Calculated properties

According to PBEsol, SmNiGe in I4$_{1}$md (remark: 4f moments left out) has a net magnetic moment of 0.00 μB per atom.

According to PBE, SrNi$_{4}$In in F-43m has a net magnetic moment of 0.00 μB per atom.

According to r2SCAN+rVV10, a (010)-oriented surface of CaAu$_{2}$ in Imma has a surface energy of 1.12 J/m².

At the r2SCAN level, CuGaS$_{2}$-based alloy (CuGaSe$_{2}$ fraction: 45%, dopant: Zn, doping level: 10^16/cm³, growth temp.: 950 °C, anion share: 0.9, Cu share: 1) shows a log10 of the holes per cm³ of 20.98, a log10 of the solubility per cm³ of 21.24 and a supersaturation of -1.35 eV.

At the r2SCAN+rVV10 level, GaThTe in P4/nmm shows a net magnetic moment of 0.00 μB per atom.

At the r²SCAN level, xenotime yttrium orthophosphate shows a volume of 12.0 Å³ per atom. Measurements on YPO4 (I41/amd) find a volume of 11.90 Å³/atom (diffraction).

At the r²SCAN level, Mg3Zr in P-3m1 shows a net magnetic moment of 0.00 μB per atom.

According to r2SCAN+rVV10, a (110)-oriented surface of Ra$_{3}$BiN in Pm-3m has a work function of 1.69 eV.

At the HSE06 level, UTaO$_{5}$F in P2$_{1}$/c shows a calculated band gap of 3.93 eV.

According to r2SCAN+rVV10, a (011)-oriented surface of La$_{2}$C$_{2}$Te in Cmcm has a surface energy of 1.11 J/m².

At the r2SCAN (Freysoldt) level, fourfold-coordinated vacancy adjacent to Sn and Sc in Y$_{2}$O$_{3}$ at Δμ(O) = −2 eV shows a depth of the first electron of 2.86 eV, an optical depth of the first electron of 4.36 eV and a correlation energy U of -0.226 eV.

At the r²SCAN level, BiCd$_{2}$O$_{2}$(PO$_{4}$) in P2$_{1}$2$_{1}$2$_{1}$ shows a volume of 14.2 Å³ per atom.

According to r²SCAN, a (100)-oriented surface of Sr$_{2}$CuNiN$_{2}$ in P2$_{1}$/m has a surface energy of 0.67 J/m².

According to r2SCAN+rVV10, Li$_{2}$BaI$_{4}$ in P4/nbm has a density of 4.27 g/cm³, an energy above competing phases of 21 meV/atom and a cohesive energy of 3.27 eV/atom.

According to PBEsol, MoS2: monolayer MoS2 with 1 Mo and 2 S removed, structure 1920d6 has an energy from the start of -0.09 eV.

At the r²SCAN level, Ca$_{2}$GeB$_{2}$O$_{7}$ in P-42$_{1}$m shows a net magnetic moment of 0.00 μB per atom.

At the r²SCAN level, the (210) surface of MoCoP in Pnma shows a work function of 4.61 eV.

According to r2SCAN+rVV10, Cs$_{2}$Cd$_{2}$O$_{3}$ in P2$_{1}$/m has a density of 5.95 g/cm³, an energy above competing phases of 13 meV/atom and a cohesive energy of 3.12 eV/atom.

According to PBE, BaReRuP$_{2}$ in I-4m2 has a density of 7.93 g/cm³, a cohesive energy of 5.42 eV/atom and a states at Fermi level of 0.52 per eV per atom.

At the r2SCAN+rVV10 level, ThCr2Si2-type SrPd$_{2}$Sb$_{2}$ shows a density of 7.71 g/cm³, an energy above competing phases of 15 meV/atom, a cohesive energy of 4.10 eV/atom and a states at Fermi level of 0.35 per eV per atom.

According to r²SCAN, Ca2SbBr in I41/amd has a formation energy of -1.65 eV per atom.

At the r2SCAN (on a learned potential's structures, which DFT didn't relax again where its forces were small, with any size correction from that potential's own relaxations) level, Li$_{3}$(SO$_{4}$)Cl in P4/nmm (ion: Li, by: vacancy, directions: 1) shows a migration barrier for Li by vacancies of 0.14 eV.

According to r²SCAN, a (112)-oriented surface of MgAu$_{2}$ in I4/mmm has a work function of 4.20 eV.

At the PBE level, rock salt scandium phosphide in Fm-3m shows a volume of 18.7 Å³ per atom. Experimentally, it has a volume of 18.74 Å³/atom (diffraction).

At the r²SCAN level, UCoGe3 in I4mm shows a volume of 17.7 Å³ per atom.

At the PBE level, LuB in Cmcm shows a net magnetic moment of 0.00 μB per atom.

At the PBE level, H–Si–CH2–Si–CH3 dimers at +0.5% strain shows a strain and crowding energy of 0.46 eV per dimer and an ionisation energy of 3.87 eV.

According to r2SCAN+rVV10, PbSi$_{2}$O$_{6}$ in P-31m has a density of 6.88 g/cm³, an energy above competing phases of 34 meV/atom and a cohesive energy of 5.66 eV/atom.

According to PBE, BaCaBi in I4/mmm has a volume of 39.9 Å³ per atom.

At the r²SCAN level, Ca3SbAs in Pnma shows a density of 3.56 g/cm³, an energy above competing phases of -1 meV/atom and a cohesive energy of 3.63 eV/atom.

At the PBEsol level, NaCuO$_{2}$ (sodium cuprate(III)) in C2/m shows a calculated least direct gap of 0.90 eV.

According to r²SCAN, ReAlSi in P4/nmm has a formation energy of -0.52 eV per atom.